Calculated properties

Crystal  Symmetry  Case  experiment  Theory  Remark  Result
PdSi2  I4/mcm  -  -  DFT-PBEsol  -  bulk elastic modulus 152 GPa
Al2GaYN4  Pmm2  uniaxial strain ∥ [010]: +2.4%  -  DFT-PBEsol  without LO-TO splitting  maximum zone-center phonon frequency (no LO-TO splitting) 703 cm^-1
polar orthorhombic ZrO2  -  ε_biax = +0.5% in the (010) plane  unstrained ZrO2 (monoclinic, P21/c): smallest direct gap = 5.3 eV (electron energy loss spectroscopy)  DSH  -  calculated smallest direct gap 6.608 eV
TaCaBa2O6  C2/m  -  -  DFT-PBEsol  -  bulk elastic modulus 112 GPa